[HSE06 hybrid DFT] rhombohedral Ba4N12Te [R-3]: computed band gap with SOC = 0.00 eV
[r2SCAN+rVV10 shifted to the HSE06 gap] rhombohedral CoC34O4 [R-3m]: computed onset–gap separation (E_onset − E_gap) = 0.18 eV, lowest photon energy with direct absorption coefficient α_dir ≥ 10 μm⁻¹ = 3.07 eV, direct absorption coefficient at 589 nm = 3.8 per μm, limiting efficiency of a 0.5-micrometre-thick solar cell based on the direct absorption spectrum = 19.6 %
[r2SCAN+rVV10 shifted to the HSE06 gap] BaIrCl6 [C2/c]: refractive index at 589 nm for light polarized at 3° to a = 1.08, refractive index nb at 589 nm = 1.26, principal refractive index at 589 nm (axis nearly normal to the ab plane) = 1.98
[r2SCAN+rVV10] orthorhombic K2AuTaSe4 [Fddd]: formation enthalpy = -1.0 eV atom⁻¹
[r2SCAN+rVV10 shifted to the HSE06 gap] monoclinic K2CaCl6 [C2/m]: long-wavelength refractive index = 1.76, optical dielectric constant = 3.09, n(589 nm) = 1.82, static electronic birefringence = 0.483, birefringence at a wavelength of 589 nm = 0.601, lowest photon energy with direct absorption coefficient α_dir ≥ 1 μm⁻¹ = 4.06 eV
[r2SCAN meta-GGA] orthorhombic Ca4AuGe3 [Pmm2]: real permittivity ε′ at 633 nm = 5.5, dielectric loss factor ε″ at 633 nm wavelength = 13
[r2SCAN meta-GGA] orthorhombic La3CoSn2 [Pnma]: modulus of the La atomic spin moment with SO coupling = 0.17 μ_B, modulus of the Co atomic spin moment with SO coupling = 1.57 μ_B, total spin magnetization with SOC = 0.09 μB per formula unit
[HSE06 hybrid DFT] rhombohedral BaRu(BO3)2 [R-3]: computed band gap = 1.9 eV
[r2SCAN meta-GGA] trigonal AlRhIrO6 [P-31c]: DOS at the Fermi level (SOC included) = 0.23 per eV per atom, E_coh (SOC) = 5.08 eV atom⁻¹
[r2SCAN+rVV10] Bi(AsF6)F2 [P21/m]: energy separation between the two highest valence bands = 0.65 eV
[r2SCAN meta-GGA] MgNiRhSb [F-43m]: lightness (L*) = 71, color coordinate a* = -2, b* value = -8, chroma in the CIE L*a*b* colour space = 9
[r2SCAN+rVV10] orthorhombic Rb3SbS4 [Pnma]: mean atomic volume = 32 Å^3/atom [observed: volume 32.73 Å³/atom (diffraction)]
[r2SCAN meta-GGA] Rh3Zn2Ge2 [R-3m]: free-carrier plasma energy without interband screening = 5.45 eV, lowest bare plasma energy over all polarisations = 4.14 eV, lowest plasmon energy = 19.06 eV, Q_LSP (−ε′/ε″) at 633 nm = 0.12, solar absorptance of an opaque sample = 42 %, visible light transmittance of a 10 nm film = 28 %
[HSE06 hybrid DFT] Sr6Bi2PN [P21/c]: computed lowest direct bandgap = 1.06 eV, computed band gap with SOC = 0.76 eV, computed direct gap Eg,dir with spin-orbit coupling included = 0.76 eV
[r2SCAN+U] monoclinic EuCr(PO4)2 [C2/c]: magnetization = 0.73 T, spin polarization at the Fermi level = 100 %
[r2SCAN+rVV10] orthorhombic cesium strontium iodide [Cmcm]: electron effective mass m* = 0.60 mₑ
[r2SCAN meta-GGA] trigonal Sr2In7 [P-3m1]: Fermi-level density of states = 0.43 per eV per atom
[r2SCAN meta-GGA] tetragonal CaHfPt [P4/nmm]: interband ε2 at 0.5 eV = 32, interband ε2 at 0.75 eV = 19, interband ε2 at 1 eV = 13, interband ε2 at 1.25 eV = 9.7, interband ε2 at 1.5 eV = 7.0, interband ε2 at 2 eV = 18
[r2SCAN meta-GGA] tetragonal SrTiPt [P4/nmm]: average QTAIM charge of Sr = 1.28 e, average QTAIM charge of Ti = 1.33 e, average QTAIM charge of Pt = -2.61 e
[r2SCAN+U+rVV10] monoclinic MnBrCl2 [C2/m]: electron effective mass m* = 2.20 mₑ
[r2SCAN meta-GGA] Y2HfN3 [Immm]: first-neighbor distance r(Hf–N) = 2.27 angstrom, first-neighbor distance r(Y–N) = 2.38 angstrom
[r2SCAN meta-GGA] orthorhombic Ba10Ta10O21N9 [Pmmm]: first-neighbor distance r(Ta–N) = 1.91 angstrom, first-neighbor distance r(Ta–O) = 2.02 angstrom, first-neighbor distance r(Ba–N) = 2.85 angstrom, first-neighbor distance r(Ba–O) = 2.86 angstrom
[r2SCAN meta-GGA] CaPdZn2 [Cmcm]: mean atomic volume = 19 Å^3/atom
[r2SCAN meta-GGA] orthorhombic Y5Co2Sb [Fmmm]: occupation n_4d per Y atom = 2.1, occupied Y 4d band center relative to the Fermi level = -1.72 eV, occupation n_3d per Co atom = 7.8, occupied Co 3d band center relative to the Fermi level = -1.96 eV, occupation n_5s per Sb atom = 1.5, occupied Sb 5s band center relative to the Fermi level = -9.94 eV
[r2SCAN+rVV10] tetragonal RbAmSe4 [P4/nbm]: occupation n_4p per Rb atom = 6.0, occupied Rb 4p band center relative to the Fermi level = -11.04 eV, occupation n_6d per Am atom = 2.0, occupation n_5f per Am atom = 6.5, occupied Am 5f band center relative to the Fermi level = -0.61 eV, occupation n_4p per Se atom = 4.4
[r2SCAN meta-GGA] MnFe15 [Pm-3m]: free-carrier plasma energy without interband screening = 4.13 eV, lowest plasmon energy = 8.98 eV, Q_LSP (−ε′/ε″) at 633 nm = 0.31, solar absorptance of an opaque sample = 37 %, visible light transmittance of a 10 nm film = 24 %, avg. Im ε_inter for λ from 800 to 2500 nm = 44
[r2SCAN+rVV10] tetragonal Rb2ThI5Br [I4mm]: first-neighbor distance r(Th–Br) = 2.80 angstrom, first-neighbor distance r(Th–I) = 3.04 angstrom, first-neighbor distance r(Rb–I) = 4.09 angstrom
[r2SCAN meta-GGA] cubic UNi4In [F-43m]: R(450 nm) = 53 %, R(550 nm) = 51 %, R(633 nm) = 51 %, R(650 nm) = 51 %
[r2SCAN meta-GGA] tetragonal Sr2PdAl7 [P-4m2]: Pd quadrupolar coupling magnitude = 31.8 MHz, highest NQR transition frequency for Pd = 9.54 MHz
[r2SCAN meta-GGA] tetragonal HfV4Mo5 [P4/mmm]: computed band gap with SOC = 0.00 eV
[r2SCAN meta-GGA] pyrochlore silver antimonate: n-type DOS effective mass = 0.26 mₑ, effective density of states in the conduction band at 300 K = 3.3e+18 cm^-3, spacing of the two lowest CBs = 2.33 eV, effective hole mass = 5.2 mₑ, mh* (DOS) = 18 mₑ, effective density of states in the valence band at 300 K = 1.9e+21 cm^-3
[r2SCAN meta-GGA] orthorhombic KLiO [Cmce]: occupation n_3p per K atom = 6.0, occupied K 3p band centre relative to the VBM = -13.25 eV, occupation n_2p per O atom = 5.5, occupied O 2p band centre relative to the VBM = -0.69 eV